DFT results

Formula & Space group & Functional & Formation energy per atom [eV per atom] & experimental value \\
\hline
Sc3N2S & P63/mmc, no. 194 & r²SCAN & -2.14 & - \\
NbZnN2 & R3m, no. 160 & r²SCAN & -0.65 & - \\
CuSe & P63mc, no. 186 & r²SCAN & -0.17 & CuSe (P63/mmc): formation enthalpy -41 kJ/mol, or -0.21 eV/atom (298 K, thermochemical tables) \\
Na5SiP3O12 & R3c, no. 161 & GGA-PBEsol & -2.21 & - \\
LiGe2P2 & R-3m & r²SCAN+rVV10 & -0.24 & - \\
Ag2KPS4 & I-42m, no. 121 & r²SCAN+rVV10 & -0.59 & - \\
BiInCs2H2 & Imm2, no. 44 & r²SCAN+rVV10 & -0.40 & - \\
ThIrSi3 & I4mm & r²SCAN+rVV10 & -0.86 & - \\